Simulation summary

We ran r2SCAN+rVV10 on CrSeCl (Pmmn) and found that its calculated least direct gap is 0.70 eV.

We ran HSE06 hybrid DFT on LiSrP (P-6m2) and found that its calculated least direct gap is 1.77 eV, its density is 3.11 g/cm³ and its energy above competing phases is 88 meV/atom.

When AsTeI (R3m) is calculated with HSE06 hybrid DFT, the calculated least direct gap is 1.61 eV.

When scheelite-type ZnSrF4 is calculated with HSE06 hybrid DFT, the calculated least direct gap is 7.61 eV.

We ran HSE06 hybrid DFT on Au2RbCsH4 (R-3m) and found that its calculated least direct gap is 4.27 eV.

When InS (Cmc21) is calculated with HSE06 hybrid DFT, the calculated least direct gap is 2.49 eV and the density is 4.07 g/cm³. In the lab, InS (Pnnm) shows a density of 5.18 g/cm³. In the lab, InS (β, orthorhombic) shows a smallest direct gap of 2.58 eV.

When SrTiB2O6 (R-3) is calculated with HSE06 hybrid DFT, the calculated least direct gap is 5.01 eV, the density is 3.73 g/cm³ and the energy above competing phases is 6 meV/atom.

When CsRbPb2Br6 (Pm) is calculated with HSE06 hybrid DFT, the calculated least direct gap is 2.59 eV.

We ran HSE06 hybrid DFT on Y3Sb5O12 (I-43m) and found that its calculated least direct gap is 4.26 eV and its calculated band gap with spin-orbit coupling is 4.23 eV.

When MgIBr (R3m) is calculated with HSE06 hybrid DFT, the calculated least direct gap is 4.22 eV.

We ran HSE06 hybrid DFT on NaHSe (P2_1/m) and found that its calculated least direct gap is 3.57 eV.

We ran HSE06 hybrid DFT on GeAs2 (Pnma) and found that its calculated least direct gap is 0.86 eV. Experimentally, GeAs2 (orthorhombic GeAs2 type, Pbam) has a band gap of 1.06 eV.

We ran HSE06+D3 on Na6OSe2 (I4/mmm) and found that its calculated least direct gap is 2.84 eV, its density is 2.99 g/cm³ and its energy above competing phases is 42 meV/atom.

We ran HSE06 hybrid DFT on ZnPr2BaS5 (I4/mcm) (remark: 4f levels left out) and found that its calculated least direct gap is 2.09 eV.

We ran HSE06 hybrid DFT on Li2GeBr4 (Fmm2) and found that its calculated least direct gap is 2.29 eV.

We ran HSE06 hybrid DFT on Cs2TeO4 (C2/m) and found that its calculated least direct gap is 4.90 eV.

When Si2SeS3 (P2221) is calculated with HSE06 hybrid DFT, the calculated least direct gap is 3.57 eV.

When NaNH2 (C2) is calculated with r2SCAN+D3, the calculated least direct gap is 2.55 eV.

We ran HSE06 hybrid DFT on Si2As6O7 (R-3) and found that its calculated least direct gap is 3.34 eV.

When InSbO3 (R-3) is calculated with r2SCAN meta-GGA, the calculated least direct gap is 3.69 eV.

We ran HSE06 hybrid DFT on AgRhC2O6 (R-3) and found that its calculated least direct gap is 3.57 eV.

We ran HSE06 hybrid DFT on CdP2 (Pna21) and found that its calculated least direct gap is 2.46 eV. Experiment gives CdP2 (P43212) a band gap of 2.06 eV (single crystal, 300 K).

We ran HSE06 hybrid DFT on BaTeO3 (P2_1/m) and found that its calculated least direct gap is 3.89 eV. Experimentally, it has a smallest direct gap of 3.8 eV (powder, diffuse reflectance).

We ran HSE06 hybrid DFT on Zn2NH2F3 (Cm) and found that its calculated least direct gap is 5.13 eV and its density is 3.36 g/cm³.